* gamma-gallium selenide, +1.5% biaxial strain in (0001), no Poisson relaxation: rVV10 (remark: without LO-TO splitting) highest-frequency Γ mode without LO–TO splitting 280 cm^-1; vs observed: unstrained GaSe (γ, R3m): highest zone-centre phonon = 307.4 cm⁻¹ (single crystal, 298 K, A1 mode, Raman scattering)
* trigonal CV₂ (No. 164): GFN1-xTB (tight binding) (remark: without LO-TO splitting) highest-frequency Γ mode without LO–TO splitting 424 cm^-1
* tetragonal hydrogen chloride (No. 107), under 3 GPa pressure: PET-MAD-S 1.6+D3(BJ) (machine-learned potential) atomic volume 15.1 Å³/atom; vs observed: HCl (Cmc21) at ambient pressure: volume = 19.77 Å³/atom (diffraction)
* tetragonal Ba₂ZrTiO₆ (No. 99), (001) biaxial strain, ε = +1%: PET-OMAD-S (machine-learned potential) atomic volume 13.9 Å³/atom
* orthorhombic Ga₂AlAsSb₂ (No. 44), (001) biaxial strain, ε = -1%: DFT (r2SCAN) lattice parameter along the a axis 4.196 Å, lattice constant b 4.205 Å, lattice parameter c 18.07 Å, density 5.050 g/cm³, mean nearest-neighbour (NN) spacing 2.562 Å, shortest bond length from Ga to its first coordination sphere 2.514 Å
* wurtzite InN (P63mc), +0.75% biaxial strain in the (0001) plane: GFN1-xTB (tight binding) ΔE vs. the undeformed cell 0.814 meV per atom, mean in-plane normal stress in the tension-positive convention 0.970 GPa
* niggliite (PtSn), ε_[11-20] = -2%, uniaxial: DFT-PBEsol electronic DOS in a window of about ±0.2 eV centered on the Fermi energy 0.365 states/eV per atom, ⟨vF⟩ 9.715 10⁵ m/s, ΔE vs. the undeformed cell 1.979 meV per atom, tension-positive uniaxial stress -1.623 GPa
* trigonal TiOS (No. 156): rev-vdW-DF2 density 3.488 g/cm³, mean nearest-neighbour (NN) spacing 2.132 Å, lattice parameter along the a axis 3.170 Å, lattice parameter c 5.248 Å, average distance from the Ti site to its 6 nearest neighbors 2.206 Å